Relaxed structures from a DFT study of Mo on Pb's site in PbTiO3 (P4mm)

They can include metastable forms and reference structures, such as a clean host or a free molecule. Learned potentials proposed many of the starting structures, and made any amorphous part.

A periodic cell (MoO36Pb11Ti12, charge +1, net moment 3 μB), relaxed in DD-RSH-CAM with forces of up to 0.13 eV/Å left:
60
Lattice="7.6846 -3.8423 4.4826 3.8423 7.6846 -4.4826 -3.8423 7.6846 4.4826" pbc="T T T"
O 3.828 5.649 -2.761
Ti 5.715 5.764 -2.36
O 1.538 1.61 -0.622
O 1.921 5.817 -0.645
O 5.71 5.773 -0.648
O 1.893 9.612 -0.608
Pb 7.741 3.797 0.107
Pb 3.9 3.914 0.131
Pb 0.011 3.974 0.125
Pb 3.824 7.704 0.144
Pb -0.01 7.719 0.154
Pb 7.654 7.722 0.153
Pb 3.804 11.53 0.177
Pb -0.032 11.558 0.184
Mo -0.009 0.52 0.401
O 1.707 0.03 1.606
O 7.728 2 1.646
O 5.726 3.839 1.624
O 9.813 3.884 1.603
O 5.833 -0.027 1.709
O 3.832 1.854 1.682
O -0.003 2.01 1.68
O 1.934 3.847 1.68
O 7.71 5.705 1.677
O -0.008 5.772 1.688
O 3.842 5.77 1.657
O 1.918 7.694 1.702
O 5.801 7.678 1.665
O 3.849 9.607 1.699
O 1.927 11.52 1.694
O -0.05 9.579 1.809
Ti 5.796 1.901 2.087
Ti 9.653 1.917 2.126
Ti 1.989 1.961 2.147
Ti 1.915 5.787 2.148
Ti 5.766 5.752 2.115
Ti 5.776 9.608 2.128
Ti 9.548 5.809 2.172
Ti 1.904 9.601 2.176
O 6.14 -2.216 3.827
O 1.974 1.892 3.85
O 5.795 1.928 3.793
O 5.764 5.733 3.816
O 5.826 9.644 3.829
O -1.975 5.791 3.855
O 1.914 5.795 3.852
O 1.96 9.613 3.883
Pb 3.864 3.809 4.523
Pb -0.001 7.612 4.646
Pb 3.862 7.675 4.609
O 3.839 5.719 6.019
O 3.844 1.916 6.098
O 1.912 3.844 6.085
O 5.741 3.829 6.104
O 5.746 0.004 6.162
O -0.004 5.81 6.213
O 5.699 7.643 6.242
Ti 5.732 1.932 6.638
Ti 2.013 5.688 6.597
Ti 5.696 5.688 6.64

A periodic cell (MoO36Pb11Ti12, net moment 2 μB), relaxed in DD-RSH-CAM with forces of up to 0.11 eV/Å left:
60
Lattice="7.6846 -3.8423 4.4826 3.8423 7.6846 -4.4826 -3.8423 7.6846 4.4826" pbc="T T T"
Mo 4.021 7.883 -3.667
O 3.866 5.876 -2.921
Ti 5.809 5.696 -2.388
O 5.766 5.733 -0.68
O 1.924 5.876 -0.701
O 1.851 9.615 -0.671
O 1.523 1.503 -0.473
Pb 7.748 3.848 0.054
Pb -0.042 3.903 0.128
Pb 3.891 3.903 0.135
Pb 3.847 7.733 0.147
Pb 7.645 7.756 0.081
Pb 3.891 11.467 0.125
Pb -0.036 7.705 0.166
Pb -0.053 11.488 0.178
O 9.744 3.892 1.54
O 3.918 1.933 1.582
O 7.731 1.974 1.633
O 1.941 3.932 1.583
O 5.774 3.868 1.597
O 7.688 5.75 1.619
O 3.859 5.793 1.619
O 5.781 7.686 1.632
O 1.98 -0.076 1.669
O 5.805 -0.018 1.652
O -0.075 2.015 1.66
O -0.025 5.796 1.677
O 1.92 7.7 1.663
O 3.826 9.611 1.672
O 1.87 11.491 1.692
O -0.072 9.554 1.845
Ti 5.769 1.94 2.057
Ti 9.596 1.9 2.087
Ti 1.921 5.765 2.105
Ti 5.775 5.769 2.085
Ti 9.537 5.827 2.1
Ti 5.781 9.605 2.125
Ti 1.972 1.982 2.16
Ti 1.893 9.583 2.173
O 5.77 -1.888 3.847
O 5.752 1.947 3.77
O 1.951 5.737 3.817
O 5.79 5.779 3.789
O 5.754 9.542 3.827
O -1.913 5.72 3.884
O 1.992 9.58 3.875
O 1.953 1.967 3.951
Pb 3.8 3.789 4.591
Pb 0.047 7.647 4.623
Pb 3.88 7.644 4.622
O 5.738 0.037 6.143
O 3.847 1.919 6.147
O 1.932 3.842 6.162
O 5.727 3.838 6.173
O 0.025 5.726 6.158
O 3.867 5.754 6.153
O 5.771 7.669 6.293
Ti 1.943 5.753 6.636
Ti 5.74 1.915 6.673
Ti 5.654 5.619 6.775
